CeAu₂Ga₂ (I4/mmm, #139) (using the CeAu₂Si₂ cell parameters) was studied in GGA-PBEsol (remark: doubtful), where its magnetic moment equals 0.11 μ_B/atom.
AgAlSTe (P1, #1) (P1 chemical order, 58% hetero-pairs) was studied in SevenNet-l3i5 (machine-learned potential), where its ΔH_f equals -0.53 eV atom⁻¹.
Within MACE-MPA-0 (machine-learned potential), Na₂Nb₂Se₃Te (P3m1, #156) is found to have a B_0 of 66 GPa.
Co₂PdNi₂ (C2/m, #12) was studied in GGA-PBEsol, where its atomic volume equals 11.3 Å3/atom.
FeTaTe₃ (P2₁/m, #11) (ferromagnetic) was studied in r2SCAN+D3(BJ) (remark: doubtful: it includes the strain energy of another functional's geometry), where its ΔH_f equals -0.30 eV atom⁻¹.
Fe₃Zn (Immm, #71) was studied in vdW-DF-cx, where its ΔH_f equals 0.00 eV atom⁻¹.
CuAl2-type FeGe₂ was studied in r²SCAN, where its magnetic moment equals 0.56 μ_B/atom.
Within r²SCAN, IrCu₃Al₄ (Cmmm, #65) is found to have a mass density of 7.809 g cm⁻³, a mean nearest-neighbour distance of 2.560 Å, an a-axis lattice constant of 6.032 Å, a lattice constant b of 11.77 Å, a lattice constant c of 2.939 Å and a mean distance between the iridium site and the 8 closest atoms of 2.588 Å.
Within EAM (force field), Mo₅W₄Al (P4/mmm, #123) is found to have a B_0 of 240 GPa.
In experiments on unstrained PbZrO3 (Pbam), the volume is 14.27 Å³/atom (100 K, diffraction). PbZrO₃ (P2₁/m, #11) (-1.2% [010] uniaxial strain) was studied in r²SCAN, where its atomic volume equals 13.9 Å3/atom.
NbAg3 (Pm-3m) was studied in GGA-PBEsol, where its computed bandgap energy equals 0.00 eV.
SnCl₂F (I4/mmm, #139) (pressurized to 6 GPa) was studied in HSE, where its electron effective mass m* equals 0.26 m_e.